Simulation summary

ordered Zr0.5Ti0.5Fe (space group P4/mmm); PET-OMat-S (machine-learned potential); lowest optical phonon at the zone centre (negative if imaginary): 120.7 cm⁻¹
ordered Mg0.8Zn0.2O (space group I4/m); r2SCAN+D3(BJ); lowest optical phonon at the zone centre (negative if imaginary): 204.3 cm⁻¹; mean electronic relative permittivity: 3.289; long-wavelength refractive index (mean over directions): 1.813; birefringence (extraordinary less ordinary index): 0.016
ordered AlAs0.5Sb0.5 (space group R3m); DFT (LDA); formation energy: -0.26 eV/atom
In2BiSbS2 (space group Cm), uniaxially strained by -2% along [010]; SevenNet-0+D3(BJ) (machine-learned potential); energy relative to the unstrained cell: 0.638 meV/atom; uniaxial stress, positive in tension: -0.395 GPa
LaBiGa2O6 (space group R3); DFT-r2SCAN; formation energy: -2.30 eV/atom
Au7Sn (space group Fm-3m); PET-MAD-S 1.6 (machine-learned potential) (remark: without LO-TO splitting); highest zone-center phonon: 128 cm-1
BaPtBiO6 (space group P312); WC (remark: doubtful: it includes the strain energy of another functional's geometry); formation energy: -1.25 eV/atom
Al2Ga4PAs5 (space group Pmm2); DFT-r2SCAN; hole mass (harmonic mean over directions): 0.192 m_e; highest zone-centre vibration of the computed cell: 413.0 cm⁻¹
CaP2O6 (space group C2/m); DFT (LDA); volume: 12.9 Å³/atom [lab value: CaP2O6 (Cc): volume = 13.07 Å³/atom (296 K, diffraction)]
Cu2Te2S (space group C2/m), biaxially strained by -3% in the (001) plane; DFT-HSE06; calculated band gap: 0.00 eV
InGaBAlP4 (space group Pm); WC; calculated band gap: 0.51 eV
HfNb3 (space group Fm-3m); DFT-PBEsol; density of states within about 0.2 eV of the Fermi level: 1.627 states/eV per atom; mean Fermi velocity: 4.601 10⁵ m/s; shear modulus (Hill average): 29.46 GPa; Young's modulus (Hill average): 83.25 GPa; elastic constant C11: 211.0 GPa; elastic constant C12: 133.5 GPa
ordered Mg2Si0.5Ge0.5O4 (space group F-43m); rigid-ion Morse (force field); lowest optical phonon at the zone centre (negative if imaginary): 214.6 cm⁻¹
Co3CuAl2 (space group P4mm), biaxially strained by +1.5% in the (001) plane; DFT-r2SCAN (remark: without LO-TO splitting); highest zone-center phonon: 335 cm-1
Ba4Tl3InP4 (space group Cm); optPBE-vdW; calculated smallest direct gap: 1.204 eV
TaMoSi (space group P-62m); DFT-r2SCAN; lattice constant a: 6.913 Å; lattice constant c: 3.313 Å; density: 11.08 g/cm³; mean distance to the nearest neighbour: 2.556 Å
Mg5CdO6 (space group P-6m2), in the Mg5ZnO6 lattice; DFT-r2SCAN; calculated band gap: 2.32 eV
BaPb3O4 (space group I4mm), under uniaxial strain of +1.5% in the [100] direction, other dimensions fixed; DFT-HSE06; calculated smallest direct gap: 3.131 eV
BiTeS (space group C2/m), uniaxially strained by +1.2% along [010]; DFT (LDA); volume: 29.3 Å³/atom
Cu2HgSiSe2S2 (space group Fmm2); DFT-HSE06; volume: 21.1 Å³/atom
La3Ti3Al2C2 (space group Fmmm); DFT-HSE06; calculated band gap: 0.00 eV
BaSr5O6 (space group P-62m); rigid-ion Morse (force field); shear modulus (Hill average): 35.19 GPa; Young's modulus (Hill average): 90.22 GPa; highest zone-centre vibration of the computed cell: 515.7 cm⁻¹; energy of mixing from BaO and SrO in the P63/mmc structure: 9.274 meV/atom; Poisson's ratio (Hill average): 0.282; longitudinal speed of sound in a polycrystal: 4.707 km/s
PtTe5 (space group P2/m); DFT-HSE06; elastic Debye temperature: 193.3 K
ScSi2 (scandium disilicide) (space group P21/m), in the TiSi2 lattice; DFT-HSE06; calculated band gap: 0.00 eV